| crystal | space group | case | lab value | method | remark | mean atomic volume [Å3/atom] |
|---|---|---|---|---|---|---|
| hexagonal close-packed rhodium metal | - | - | Rh (Fm-3m): volume = 13.75 Å³/atom (diffraction) | r2SCAN+rVV10 | - | 13.7 |
| C<sub>8</sub>H<sub>18</sub>N<sub>2</sub>O<sub>4</sub> | #12 | - | volume = 8.38 Å³/atom (298 K, diffraction) | r2SCAN+D3(BJ) | doubtful | 8.0 |
| TiZrCoSi2 | C2/m | - | - | r2SCAN | - | 14.8 |
| CF<sub>2</sub>O<sub>3</sub>S<sub>2</sub> | #152 | - | - | rev-vdW-DF2 | - | 13.7 |
| Ni<sub>5</sub>Fe<sub>4</sub> | #87 | at p = 10 GPa | - | r2SCAN | - | 10.7 |
| Ag<sub>3</sub>RuHf<sub>4</sub> | #123 | - | - | r2SCAN | - | 18.8 |
| C<sub>8</sub>O<sub>4</sub>Se<sub>2</sub> | #58 | - | volume = 15.39 Å³/atom (diffraction) | r2SCAN+D3(BJ) | - | 14.8 |
| C<sub>6</sub>H<sub>14</sub>N<sub>4</sub>O<sub>4</sub>S<sub>2</sub> | #2 | at p = 1 GPa | C6H14N4O4S2 (P-1) at ambient pressure: volume = 10.85 Å³/atom (300 K, diffraction) | HSE06+D3 | - | 9.5 |
| ZrHfB<sub>4</sub> | #191 | biaxially strained by -1% in the (10-10) plane | - | PBEsol | - | 9.7 |
| BSe (boron monoselenide) | #166 | - | - | r2SCAN+D3(BJ) | - | 16.2 |
| V<sub>2</sub>MnO<sub>2</sub>F<sub>8</sub> | #12 | at p = 1 GPa | - | rev-vdW-DF2 | - | 13.9 |
| C48H20Cl4 | P-1 | at 2 GPa | C48H20Cl4 (P-1) at ambient pressure: volume = 10.75 Å³/atom (200 K, diffraction) | r2SCAN+D3(BJ) | - | 9.2 |
| AgKCl<sub>3</sub> | #167 | biaxially strained by -1.6% in the (0001) plane | - | r2SCAN | - | 25.3 |
| MoW<sub>3</sub>O<sub>12</sub> | #25 | biaxially strained by +0.5% in the (010) plane | - | PBEsol | - | 14.0 |
| AlYGeO<sub>5</sub> | #55 | - | - | r2SCAN | - | 10.6 |
| W<sub>3</sub>NbSe<sub>7</sub>Te | #156 | - | - | HSE06+D3(BJ) | - | 19.7 |
| Zr4SnC2Sb | P-6m2 | at 9 GPa | - | PBEsol | - | 16.6 |
| Ta5W4 | I4/mmm | - | - | PET-OMat-S (machine-learned potential) | - | 17.2 |
| MgRu<sub>2</sub>Nb | #225 | - | - | HSE06 | - | 14.9 |
| Hg<sub>3</sub>MgS<sub>4</sub> | #160 | +1% [1-100] uniaxial strain | - | PBEsol | - | 24.8 |
| chalcopyrite BeCN<sub>2</sub> | #122 | - | - | HSE06 | - | 6.0 |
| Ba4GeBr10 | I4/m | - | - | GAM | - | 38.5 |
| Mg2HgZnSe3S | Cm | at 3 GPa | - | r2SCAN | - | 23.9 |
| Al<sub>2</sub>Sc<sub>2</sub>BaO<sub>7</sub> | #176 | at p = 4.5 GPa | - | PBEsol | - | 12.9 |